DFT results

Al2SnSe [I-42d, no. 122], +2% (110) biaxial strain
functional: r2SCAN meta-GGA
calculated VBM–CBM gap: 1.10 eV

InGa2N3 [P3m1, no. 156]
functional: r²SCAN+D3(BJ)
calculated VBM–CBM gap: 0.85 eV

Sc2S2Te [Immm, no. 71], (100) in-plane biaxial strain of +4.5%, no out-of-plane cell relaxation
functional: HSE06 hybrid DFT
calculated VBM–CBM gap: 1.63 eV

Li2MgCdSb2 [P-4m2, no. 115]
functional: DFT-LDA
calculated VBM–CBM gap: 0.98 eV

Ga3AlN4 [R3m]
functional: SG4
calculated VBM–CBM gap: 2.11 eV
experiment: Al0.25Ga0.75N (alloy, amorphous): optical gap 4.1 eV (film, from transmission cutoff near 300 nm, UV-visible transmission)

CrB-type YGe [Cmcm, no. 63], (001) in-plane biaxial strain of +1.6%, no out-of-plane cell relaxation
functional: DFT-LDA
calculated VBM–CBM gap: 0.00 eV
experiment: unstrained YGe (Cmcm): band gap 0 eV (metallic, no gap)

β-cristobalite SiO2 [I-42d, no. 122]
functional: r2SCAN meta-GGA
calculated VBM–CBM gap: 6.53 eV
experiment: SiO2 (α-quartz, P3121): band gap 8.9 eV

Mg4IrAuSn2 [P-6m2]
functional: HSE06 hybrid DFT
calculated VBM–CBM gap: 0.00 eV

VTe2 [R3m]
functional: HSE06 hybrid DFT
remark: doubtful
calculated VBM–CBM gap: 0.26 eV

rock-salt BP
functional: HSE06 hybrid DFT
calculated VBM–CBM gap: 0.00 eV
experiment: BP (F-43m): band gap 2.0 eV (300 K)

θ-MnN [I4/mmm, no. 139], +3% strain along [110], no Poisson relaxation
functional: DFT (PBEsol)
calculated VBM–CBM gap: 0.00 eV

LaNiZnGa2 [I-4m2]
functional: HSEsol
calculated VBM–CBM gap: 0.00 eV

InN, -1.5% (10-10) biaxial strain
functional: mBJ
calculated VBM–CBM gap: 0.84 eV
experiment: unstrained InN (P63mc): band gap 0.7 eV (approximate)

In3Ga2Al2P7 [I-4m2], on the lattice of In3Ga2Al2As7
functional: HSE06 hybrid DFT
calculated VBM–CBM gap: 1.45 eV

InAlAsSb [R3m, no. 160]
functional: HISS
calculated VBM–CBM gap: 0.69 eV

InGa3Te2S2 [P3m1], +3.38% shear strain between [1-100] and [11-20]
functional: HSE06+D3(BJ)
calculated VBM–CBM gap: 0.52 eV

TaTiPd2 [P4mm, no. 99]
functional: HSE06 hybrid DFT
calculated VBM–CBM gap: 0.00 eV

CdB [R-3m]
functional: HSE06 hybrid DFT
calculated VBM–CBM gap: 0.00 eV

Ag3PO4 [P-3m1]
functional: r²SCAN+D4
calculated VBM–CBM gap: 0.44 eV

Cu2ZnI2Cl2 [Cmm2]
functional: GFN1-xTB (tight binding)
calculated VBM–CBM gap: 2.56 eV

TaSiGe [P3_212, no. 153]
functional: LAK
calculated VBM–CBM gap: 0.00 eV
experiment: TaSiGe (phase not stated): band gap 0 eV (metallic, no gap)

Pb2ZrTiO6 [Cm, no. 8]
functional: HISS
calculated VBM–CBM gap: 4.44 eV

Sc2ZnSnO6 [R3, no. 146], uniaxially strained by -2% along [0001]
functional: PBEsol+U
calculated VBM–CBM gap: 3.40 eV

Ag2In3 [P-3m1, no. 164]
functional: HSEsol
calculated VBM–CBM gap: 0.00 eV

Co4Zn [I4/m, no. 87], under 16 GPa
functional: r2SCAN meta-GGA
calculated VBM–CBM gap: 0.00 eV

LuO3 [Cmcm, no. 63], +2% (001) biaxial strain
functional: TM
calculated VBM–CBM gap: 0.00 eV

Ba2FeO3 [Immm, no. 71]
functional: DFT (PBEsol)
calculated VBM–CBM gap: 0.00 eV

alpha-GeTe, +3.6% shear deformation between [11-20] and [1-100]
functional: optPBE-vdW
calculated VBM–CBM gap: 0.37 eV
experiment: unstrained GeTe (distorted rock salt, R3m): band gap 0.6 eV

KBiTe2 [R3m, no. 160], under 3 GPa
functional: evGW0@PBEsol
calculated VBM–CBM gap: 1.76 eV

HfGeSe4 [I4_1/a, no. 88], uniaxially strained by +1.2% along [100]
functional: HSE06 hybrid DFT
calculated VBM–CBM gap: 0.00 eV

HfZrPtTe6 [P3m1, no. 156]
functional: HSE06+D3(BJ)
calculated VBM–CBM gap: 0.00 eV

ZnGa4P4S [R3m]
functional: DD-PBE0
calculated VBM–CBM gap: 2.21 eV